[rev-vdW-DF2] ordered Sn₀.₅Ge₀.₅Se (Pmc2₁), nanosheet, 2 layers thick (remark: doubtful): EA = 4.2 eV
[PET-OMAD-S (machine-learned potential)] Ge2Si (F222), neutral Si-on-Ge antisite (next to 2 Ge and 2 Si), under -1% of biaxial strain in the (110) plane ({100} on the underlying cubic axes), 30-atom cell, Si-rich: E_form = 0.0 eV
[PET-OMAD-S (machine-learned potential)] Cs3KCl2I2 (I4/mmm) (remark: doubtful: the cell and its end members may not have kept one structure): formation energy referenced to the P4/mmm phases of K₂ClI and Cs₂ClI = 16.65 meV per atom
[PBE+D4] ordered GaTe₀.₅Se₀.₅, nanosheet (remark: doubtful): EA = 4.0 eV
[MACE-MPA-0 (machine-learned potential)] HfNbO4 (Pmmn), (010) surface, 3.6 Å film: E_surf = 0.9 J/m2
[WC] nickel (Fm3̄m): density of electronic states g(E) within roughly 0.4 eV on either side of the Fermi level = 1.577 states/eV per atom, spin polarization near the Fermi level = -66.03 %, max. atomic spin moment m_s = 0.665 μB, Drude ħω_p (rms average over x, y and z) = 6.991 eV, direction-averaged resistivity scaling figure of merit (ρ_0λ) = 4.083 10⁻¹⁶ Ω m² [observed: ordered moment 0.6 μB (for Ni, reduced to saturation at 0 K), plasma energy 4.88 eV (Drude fit by eye to infrared optical constants); Ni (Fm-3m): product of resistivity and mean free path 18.3 10⁻¹⁶ Ω m² (film, 295 K, by Fuchs' model, Fuchs-Sondheimer fit of resistivity against thickness)]
[r2SCAN+D3(BJ)] zinc-blende tin monocarbide, neutral tin vacancy, supercell of 32 atoms: total magnetic moment per cell = 4 μB, max. atomic spin moment m_s = 0.427 μB
[DFT (LDA)] NbOSe (P63mc), sheet, 2 layers (remark: doubtful): work function φ = 5.6 eV
[DFT-PBEsol] χ-Co₃W(0001) slab, 4.0 Å thick layer: work function φ = 5.1 eV
[DFT-r2SCAN] tetragonal strontium zirconium trioxide: ρ = 5.412 g cm⁻³, average nearest-neighbor distance = 2.196 Å, a = 5.771 Å, unit cell dimension c = 8.358 Å, average distance between Zr and its 6 nearest neighbours = 2.093 Å [observed: density 5.3 g/cm³ (tetragonal perovskite, 1173 K, theoretical density), a = 5.85, c = 8.295 Å (tetragonal, high-temperature form, above 900 C)]
[PET-OMat-S (machine-learned potential)] W2GeSi3 (Amm2), (010) surface, 9.1 Å film: E_surf = 1.9 J/m2
[PET-OMat-S (machine-learned potential)] GaInNAs(112̄0) slab (R3m), 7.2 Å thick layer: E_surf = 0.0 J/m2
[DFT (LDA)] ordered Sn₀.₂₅Ge₀.₇₅S₀.₃₇₅Se₀.₆₂₅ (Pm), nanosheet, 2 layers thick (remark: doubtful: the reference from which the result counts may be unsound): VBM depth below vacuum = 4.7 eV
[DFT (LDA)] ScIn2GaN4 (R-3m), (11-20) surface, 8.0 Å film (remark: doubtful: it includes the strain energy of another functional's geometry): E_surf = 2.1 J/m2
[DFT-r2SCAN] ordered Ta₀.₅Nb₀.₅C (R3̄m): a = 3.165 Å, unit cell dimension c = 30.99 Å
[DFT-r2SCAN] NiPdCoMn(110) slab (Pmm2), 4.2 Å thick layer: magnetic moment per atom = 1.8 Bohr magnetons per atom
[HSE06@PBE] chalcopyrite ZnSnP2 (I-42d), (110) surface, 4.0 Å film: calculated smallest direct gap = 2.212 eV [observed: bulk ZnSnP2 (chalcopyrite, I-42d): band gap 1.45 eV]
[HSEsol] Mg2SiO4 (Fd-3m), Sb substituting for Si, 1 in 4 (remark: doubtful): total magnetic moment per cell = 0.500 μB, max. atomic spin moment m_s = 0.106 μB
[r2SCAN+rVV10] rhombohedral graphite (C) (R-3m), sheet, 4 layers: work function φ = 4.3 eV [observed: C (P63/mmc): work function 4.8 eV (film, 7 layers, Kelvin probe force microscopy in ultra-high vacuum)]
[DFT (LDA)] CdInGaSe4 (P222): harmonic mean of the directional hole effective masses = 0.234 m0
[DFT (LDA)] Fe₂CdSb₂P₆O₂₄ (R3̄): enthalpy of formation = -2.0 eV/atom
[DFT-r2SCAN] BSb (F-43m): calculated VBM–CBM gap = 0.9 eV
[SCAN] magnesium germanium diarsenide(010) slab (Pna2₁), 4.2 Å thick layer (remark: doubtful: it includes the strain energy of another functional's geometry): E_surf = 0.5 J/m2
[GLLB-SC] ordered Ge₀.₅Si₀.₅O₂ (P2₁/c): calculated smallest direct gap = 4.737 eV
[DFT-HSE06] chalcopyrite silver selenogallate(110) slab, 6.3 Å thick layer: calculated smallest direct gap = 2.159 eV [observed: bulk AgGaSe2 (I-42d): band gap 1.83 eV (direct)]
[DFT (LDA)] Sn₈AuNi(010) slab (C222), 22.8 Å thick layer: E_surf = 0.5 J/m2
[SevenNet-0 (machine-learned potential)] AlLi₇Ca₄ (P2/m): volume per atom = 27 Å3/atom
[DFT-PBEsol] sodium yttrium sulfide (R3̄m), bismuth-for-yttrium substitution, substituted fraction x = 1/7: calculated largest spacing between adjacent energy levels near the Fermi level = 2.420 eV, calculated energy of the lowest unoccupied state relative to the highest occupied state = 2.420 eV [observed: NaYS2 (R-3m): band gap 4.01 eV (doped, band edge in photoluminescence excitation)]
[rVV10] 3R-NbS2 (R3m): volume per atom = 20 Å3/atom
[DFT-r2SCAN] PtRuMn₂P₂(100) slab (Pmn2₁), 7.3 Å thick layer (remark: doubtful: it includes the strain energy of another functional's geometry): E_surf = 1.4 J/m2
[DFT-r2SCAN] ordered Ba₀.₅Sr₀.₅TiO₃ (Cm), phosphorus-for-oxygen substitution (site 3 of 4), x_P = 16.7%: max. atomic spin moment m_s = 0.369 μB
[DFT-r2SCAN] magnesium aluminium oxide (R3m), silicon-for-aluminum substitution (4-fold site), substituted fraction x = 1/8: total magnetic moment per cell = 1 μB, max. atomic spin moment m_s = 0.313 μB